compound	symmetry	functional	incompressibility [GPa]	observed
Si3GeS4Se4	P1	rVV10	18	-
CaCdF4 (calcium cadmium fluoride)	I41/amd	SevenNet-0 (machine-learned potential)	84	-
xenotime YPO4	-	r2SCAN	151	bulk modulus = 149 GPa (zircon, 300 K, synchrotron powder XRD)
Sn3Ge2Si	I-4m2	rev-vdW-DF2	45	-
intermetallic TiWNi2Zn2	P-3m1	PBEsol	190	-
AuAgF6 (gold silver fluoride)	P312	SevenNet-0 (machine-learned potential)	28	-
intermetallic W5Ru3	P-4m2	PBEsol	325	-
TlGa4AlSb6 (thallium gallium aluminum antimonide)	P3m1	PET-OMAD-S (machine-learned potential)	46	-